At the DFT (PBEsol) level, Mn substituting for Cr in a sheet of CrPS3Te (1 in 6) shows an a-axis length of 7.415 Å, a cell parameter along the b axis of 11.76 Å, a thickness between the outermost atoms of 3.541 Å, a ⟨d_NN⟩ (dopant site, 8-fold coordination) of 2.582 Å and a relative variation of the area per atom of -0.296 %. At the r2SCAN meta-GGA level, a P atom occupying a C lattice site (P_C) in Hf4C2AsTe (space group P-6m2) (1 in 8) shows an a-axis length of 3.516 Å, a lattice parameter c of 12.74 Å, a ⟨d_NN⟩ (dopant site, 6-fold coordination) of 2.505 Å and a relative variation of the volume per atom of 2.413 %. At the r2SCAN meta-GGA level, As substituting for Te (next to 4 Hg) in HgZnSTe (space group P-4m2) (1 in 8) shows an a-axis length of 4.184 Å, a lattice parameter c of 12.17 Å, a ⟨d_NN⟩ (dopant site, 4-fold coordination) of 2.575 Å and a relative variation of the volume per atom of -1.685 %. At the r2SCAN meta-GGA level, Pd3Tl2Se2 (space group R-3m) shows an a-axis length of 5.848 Å, a lattice parameter c of 15.09 Å, a density ρ of 9.874 g/cc, a nearest-neighbor distance averaged over all atoms of 2.609 Å and a mean bond length at the Se site for 3-fold coordination of 2.461 Å. Experiment gives Pd3Tl2Se2 (R-3m) a = 5.774, c = 14.781 Å (diffraction). At the r2SCAN meta-GGA level, InAg5 (space group R3m) shows an a-axis length of 3.001 Å and a lattice parameter c of 42.30 Å. At the r2SCAN meta-GGA level, a Hf atom occupying a W lattice site (Hf_W) in hexagonal tungsten(VI) oxide (space group P6/mmm) (16.7% Hf) shows an a-axis length of 7.463 Å, a lattice parameter c of 3.854 Å and a ⟨d_NN⟩ (dopant site, 6-fold coordination) of 2.039 Å. At the r2SCAN meta-GGA level, a N atom occupying an O lattice site (N_O) (site 2 of 6) in NbTaO5 (space group C2) (5% N) shows an a-axis length of 12.89 Å, a cell parameter along the b axis of 4.883 Å, a lattice parameter c of 5.559 Å, a ⟨d_NN⟩ (dopant site, 2-fold coordination) of 1.981 Å and a relative variation of the volume per atom of 0.711 %. According to r2SCAN meta-GGA, FeMoV2 (space group Fm-3m) has an a-axis length of 5.903 Å. At the DFT (PBEsol) level, Al substituting for Sn in UAu2Sn (space group R-3m) (1 in 8) shows an a-axis length of 4.899 Å, a lattice parameter c of 11.97 Å, a ⟨d_NN⟩ (dopant site, 8-fold coordination) of 2.827 Å and a relative variation of the volume per atom of -0.848 %. According to rVV10, AsSeCl (space group P3m1) has an a-axis length of 3.785 Å, a lattice parameter c of 5.960 Å, a density ρ of 4.251 g/cc, a nearest-neighbor distance averaged over all atoms of 2.683 Å and a mean bond length at the Se site for 3-fold coordination of 2.633 Å. At the r2SCAN meta-GGA level, a Co atom occupying an Ir lattice site (Co_Ir) (site 3 of 3) in Ir5Cr4V (space group P4/mmm) (20% Co) shows an a-axis length of 2.644 Å, a lattice parameter c of 18.08 Å, a ⟨d_NN⟩ (dopant site, 12-fold coordination) of 2.544 Å and a relative variation of the volume per atom of -3.141 %. According to r2SCAN meta-GGA, Zn5MgSSe5 (space group Cm) has an a-axis length of 17.45 Å, a cell parameter along the b axis of 4.002 Å and a lattice parameter c of 8.026 Å.